| Formula | Symmetry | Case | Theory | Remark | Result | expt. |
|---|---|---|---|---|---|---|
| Cd3S2Se | P3m1 | (0001) biaxial strain, ε = -1.5% | PBE | - | lattice constant a 4.185 Å; lattice constant c 21.05 Å; density 4.995 g/cm³; mean distance to the nearest neighbour 2.577 Å; shortest distance from Cd to its first shell of neighbours 2.554 Å; longest distance from Cd to its first shell of neighbours 2.672 Å | - |
| MnSiN2 | Cm | - | PBEsol | - | volume 9.5 Å³ per atom | MnSiN2 (Pna21): volume 10.83 Å³/atom (diffraction) |
| SrTaNb2O6 | Amm2 | -3% biaxial strain in the (100) plane, other dimensions held | PBEsol | - | density of states within about 0.2 eV of the Fermi level 0.402 states/eV per atom | - |
| TiPd2Zn | P4/mmm | +3% biaxial strain in the (001) plane | PBEsol | - | lattice constant a 3.316 Å; lattice constant c 5.491 Å; density 8.967 g/cm³; mean distance to the nearest neighbour 2.716 Å; shortest distance from Zn to its first shell of neighbours 2.715 Å; longest distance from Zn to its first shell of neighbours 2.745 Å | - |
| BaSrTi2O6 | Imm2 | +2.4% [100] uniaxial strain | PET-MAD-S 1.6 (machine-learned potential) | - | energy relative to the unstrained cell 4.633 meV/atom; uniaxial stress, positive in tension 4.798 GPa | - |
| NbW5 | Cmmm | at 6 GPa | PBEsol | - | calculated band gap 0.00 eV | - |
| Ta2O5 | Cmmm | - | RPBE | - | hole mass (harmonic mean over directions) 2.160 m_e | - |
| CdNiFe4O8 | R3m | on the lattice of MgNiFe4O8 | LDA+U | - | magnetic moment 1.57 μB per atom | - |
| TiNb2TaC4 | P2/m | (100) biaxial strain, ε = +1.2% | PBE | - | calculated band gap 0.00 eV | - |
| InGa3Se4 | P3m1 | - | PBE+D3(BJ) | - | electron effective mass 0.09 electron masses | - |
| NiCu | Pm-3m | - | PBE | doubtful | density of states within about 0.2 eV of the Fermi level 1.264 states/eV per atom; spin polarisation near the Fermi level -53.73 % | - |
| InAlP2 | P-4m2 | - | HSE06@PBE | - | calculated band gap 2.27 eV | In0.5Al0.5P (zincblende random alloy, F-43m): smallest direct gap 2.6 eV (film, low-temperature optical absorption) |
| AgCuPdSn | R3m | at 6 GPa | PET-OMAD-S (machine-learned potential) | - | volume 15.2 Å³ per atom | - |
| Ga2AlN3 | P3m1 | (0001) biaxial strain, ε = +0.5% | PBE | - | lattice constant a 3.205 Å; lattice constant c 15.48 Å; density 5.027 g/cm³; mean distance to the nearest neighbour 1.941 Å; shortest distance from Ga to its first shell of neighbours 1.959 Å; longest distance from Ga to its first shell of neighbours 1.987 Å | - |
| Sr3Ru2O7 | I4/mmm | -3.6% [001] uniaxial strain | MACE-MPA-0 (machine-learned potential) | - | energy relative to the unstrained cell 7.424 meV/atom; uniaxial stress, positive in tension -4.914 GPa | - |
| GeSi4 | R3m | - | PBE | - | calculated smallest direct gap 1.198 eV | - |
| Al2SiO5 | C2/c | - | HSE06 | - | calculated smallest direct gap 8.011 eV | Al2SiO5 (Pnma): band gap 9.1 eV (single crystal, XPS valence edge plus core-level electron energy loss onset) |
| SnSiO4 | Cmmm | - | LDA | - | lattice constant a 6.231 Å; lattice constant b 6.385 Å; lattice constant c 2.941 Å; density 5.984 g/cm³; mean distance to the nearest neighbour 1.827 Å | - |
| antifluorite Mg2Sn | Fm-3m | - | PBEsol | - | density of states within about 0.2 eV of the Fermi level 0.070 states/eV per atom | - |
| MgCoO2 | Ama2 | - | rigid-ion Morse (force field) | - | volume 12.6 Å³ per atom | - |
| MgPbO2 | - | 2D sheet | HSE06@PBE | doubtful | ionization energy 4.99 eV | - |
| PbBi6Se10 | R-3m | - | PET-OMat-S+D3(BJ) (machine-learned potential) | without LO-TO splitting | highest zone-center phonon 179 cm⁻¹ | - |
| Al3NP2 | P3m1 | - | LDA | - | volume 16.4 Å³ per atom | - |
| PTeAsSe2 | - | 2D sheet, +6% in-plane uniaxial strain perpendicular to the shortest lattice vector | PBE | - | energy relative to the unstrained cell 4.888 meV/atom; uniaxial stress, positive in tension 0.568 N/m | - |
| CdZnSSe | P3m1 | - | PBEsol | - | hole mass (harmonic mean over directions) 0.291 m_e | - |
| Ag2In3 | P-3m1 | - | PBE | - | volume 24.0 Å³ per atom | - |
| Co6PtMn | P4/mmm | - | PBEsol | doubtful | density of states within about 0.2 eV of the Fermi level 1.631 states/eV per atom; largest spin moment on one atom 1.687 μB | - |
| Cs2SnBrClI4 | I4mm | (001) biaxial strain, ε = +1.5% | PBEsol | - | electron effective mass 0.27 electron masses | - |
| FeTeSe | Pmn2_1 | - | PBE | - | longest distance from Se to its first shell of neighbours 2.762 Å | - |
| NiAs-type SnCu | - | -3% [0001] uniaxial strain | r²SCAN+SOC | - | density of states within about 0.2 eV of the Fermi level 0.307 states/eV per atom; mean Fermi velocity 11.93 10⁵ m/s; uniaxial stress, positive in tension -4.851 GPa | - |
| HfZrN2 | P4/mmm | - | PBE | - | lowest optical phonon at the zone centre (negative if imaginary) 171.9 cm⁻¹ | - |
| Sn2HfZrO6 | R3m | at 6 GPa | HSE06@PBE | - | calculated band gap 3.59 eV | - |